AsO₈VY₂ (I-4m2) by PBEsol => mean atomic volume 13.1 Å³/atom
Fe₂O₃ (R-3c) by PET-OMat-S (machine-learned potential) => mean atomic volume 10.6 Å³/atom [measured: volume = 10.06 Å³/atom (diffraction)]
teepleite (BClH₄Na₂O₄) by r²SCAN => mean atomic volume 10.3 Å³/atom [measured: volume = 10.64 Å³/atom (diffraction)]
TaBSe (R-3m) by rVV10 => mean atomic volume 15.4 Å³/atom